Calculations on alpha-cristobalite-like CO2 in No. 92 with HSE06@PBE yield a computed max. energy gap near E_F of 9.020 eV and a computed energy of the lowest unoccupied state relative to the highest occupied state of 9.020 eV.
Measurements on Sc2S3 (Fddd) find an optical gap of 2.53 eV (at an unstated temperature, by diffuse reflectance, on a powder). Calculations on selenium substituting for sulfur (Se_S) (site 1 of 2) in monoclinic Sc2S3 in No. 12 (1/18 substitution) with PBE0 yield a computed max. energy gap near E_F of 2.429 eV and a computed energy of the lowest unoccupied state relative to the highest occupied state of 2.429 eV.
Calculations on nitrogen substituting for carbon (N_C) (site 2 of 6) in trigonal ZrSiC2 in No. 156 (1/24 substitution) with LDA (remark: doubtful: it includes the strain energy of another functional's geometry) yield a ΔE_sub of -1.85 eV.
Calculations on trigonal In2GaAs3 (11-20) in No. 156 (8.5-Å-thick slab) with LDA yield an EA of 4.19 eV.
Calculations on tetragonal Ga4Bi3Sb in No. 107 with LDA yield a density of states within about 0.4 eV of the Fermi energy of 0.328 states/eV per atom and an enthalpy of mixing ΔH_mix from the P4/nmm end members GaBi and GaSb of 2.045 meV/atom.
Calculations on triclinic ordered Sn0.25Si0.75 in No. 1 with MACE-MPA-0 (machine-learned potential) (remark: doubtful) yield a cell volume per atom of 21.3 Å^3/atom.
Experiment gives undoped KTaO3 (perovskite, Pm-3m) a band gap of 3.5 eV. With BLYP, we obtain for a neutral tantalum monovacancy (V_Ta) in cubic KTaO3 (supercell size: 35 atoms) a computed max. energy gap near E_F of 2.419 eV and a computed energy of the lowest unoccupied state relative to the highest occupied state of 0.000 eV.
With r2SCAN+rVV10, we obtain for an atomically thin sheet of monoclinic GeSn2S3Se3 in No. 8 (2L) a cleavage energy E_cl of 0.29 J m-2.
With LDA, we obtain for the (100) surface of ZrTiSi2 in P21/m (5.1 Å film) a density of states within about 0.2 eV of the Fermi energy of 0.693 states/eV per atom.
With HSE06@PBE, we obtain for a (111) slab of strontiofluorite (SrF2) (10.1-Å-thick slab) a computed VBM–CBM gap of 8.31 eV.
With SevenNet-0 (machine-learned potential), we obtain for a neutral copper monovacancy (V_Cu) (3-fold site) in covellite CuS (supercell of 36 atoms, under sulfur-rich conditions) a defect formation enthalpy ΔH_f of 0.34 eV.
Calculations on Cu6PtNi in P-6m2 with EAM (force field) yield a bulk modulus B_0 of 143 GPa.
Calculations on Ni2GaAl in Fm-3m with r²SCAN yield a length of lattice vector a of 5.735 angstrom.
Calculations on trigonal SnGe2 (11-20) in No. 156 (H-capped slab of thickness 6.3 Å) with PBE (remark: doubtful: it includes the strain energy of another functional's geometry) yield a surface formation energy with respect to the bulk and H2 molecules of 0.379 J m-2.
Calculations on hexagonal NbW3Se8 in No. 187 with r²SCAN yield a density of states within about 0.4 eV of the Fermi energy of 0.228 states/eV per atom.
With PBE, we obtain for orthorhombic TaVH in No. 43 a length of lattice vector a of 6.586 angstrom, a b-axis length of 9.089 angstrom, a c-axis lattice parameter of 9.150 angstrom, a mass density of 11.30 g/cm^3, a mean nearest-neighbour distance of 1.839 angstrom and a smallest interatomic separation of 1.805 angstrom.
As measured, bulk ZnS (zincblende, F-43m) has a band gap of 3.66 eV (300 K, direct). Calculations on zinc-blende ZnS (110) (17.0-Å-thick slab) with PBE0@PBE yield a computed VBM–CBM gap of 4.26 eV.
With HSE06@PBE, we obtain for the (010) surface of GaAlAs2 in Cm (6.0 Å film) a computed minimum direct band gap of 1.669 eV.
Calculations on rhombohedral AlBN2 (11-20) in No. 160 (5.7-Å-thick slab) with r²SCAN yield a surface energy of 0.86 J m-2.
With PBEsol, we obtain for rhombohedral ordered In0.4Al0.6P0.8As0.2 (11-20) in No. 160 (8.0-Å-thick slab) a mean nearest-neighbour distance of 2.388 angstrom, a separation of the film's two opposite outermost atomic planes of 6.753 angstrom and a smallest interatomic separation of 2.320 angstrom.
With PBEsol, we obtain for a neutral antimony monovacancy (V_Sb) in trigonal BaCd2Sb2 in No. 164 (supercell size: 30 atoms) a density of states within about 0.4 eV of the Fermi energy of 0.129 states/eV per atom.
Experimentally, Pt (Fm-3m) has a shear modulus of 64 GPa (fcc), a Young's modulus of 167 GPa (293 K), a C11 of 346.7 GPa (single crystal, 300 K), a C12 of 245.8 GPa (single crystal, 300 K, inelastic X-ray scattering), a C44 of 76.5 GPa (single crystal, 300 K) and a Poisson's ratio of 0.39. Calculations on fcc Pt with CHGNet 0.3.0 (machine-learned potential) yield a VRH shear modulus G of 27.32 GPa, a Young's modulus (Voigt–Reuss–Hill average) of 78.93 GPa, a single-crystal elastic constant C11 of 256.3 GPa, a single-crystal elastic constant C12 of 226.6 GPa, a single-crystal elastic constant C44 of 41.13 GPa and a Hill-averaged Poisson ratio of 0.444.
Calculations on a (111) film of Ni (about 14 Å thick) with LDA yield a density of states within about 0.2 eV of the Fermi energy of 1.742 states/eV per atom, a spin polarisation near the Fermi level of -78.44 % and a largest single-site spin moment (m_max) of 0.606 Bohr magnetons.
With LDA, we obtain for the (010) surface of FeB4 in Pnnm (10.6 Å film) (remark: doubtful: it includes the strain energy of another functional's geometry) a surface energy of 4.11 J m-2.
With PBE, we obtain for MnP-type PtGe (010) in No. 62 (3.7-Å-thick slab) a density of states within about 0.4 eV of the Fermi energy of 0.350 states/eV per atom.
Experimentally, bulk LiCl (Fm-3m) has a band gap of 9.4 eV. With PBEsol, we obtain for rock-salt LiCl (110) in No. 225 (7.2-Å-thick slab) a computed VBM–CBM gap of 5.18 eV.
With SevenNet-l3i5+D3(BJ) (machine-learned potential), we obtain for arsenic substituting for sulfur (As_S) (site 2 of 3) in wurtz-stannite Li2CdSnS4 (1/16 substitution) a ΔE_sub of 2.10 eV.
Calculations on the (11-20) surface of GaAlSb2 in R3m (4.3 Å film) with revPBE+D3(BJ) (remark: doubtful: it includes the strain energy of another functional's geometry) yield a surface energy of 0.74 J m-2.
With vdW-DF-C09, we obtain for a (110) slab of MnNi2Si (thickness ≈ 8 Å, Fe substituted for the outermost Mn) a vacuum work function of 4.69 eV.
Calculations on monoclinic GaAl2P3 (010) in No. 9 (17.5-Å-thick slab) with PBE yield a mean nearest-neighbour distance of 2.366 angstrom, a separation of the film's two opposite outermost atomic planes of 15.95 angstrom and a smallest interatomic separation of 2.335 angstrom.
With PBE, we obtain for the (10-11) surface of rhombohedral Bi in R-3m (7.5 Å film) a density of states within about 0.2 eV of the Fermi energy of 0.183 states/eV per atom.
Calculations on tetragonal CsKLiLaCl6 in No. 119 with PET-OMat-S (machine-learned potential) yield an enthalpy of mixing ΔH_mix from the Fm-3m end members Cs2LiLaCl6 and K2LiLaCl6 of 1.322 meV/atom.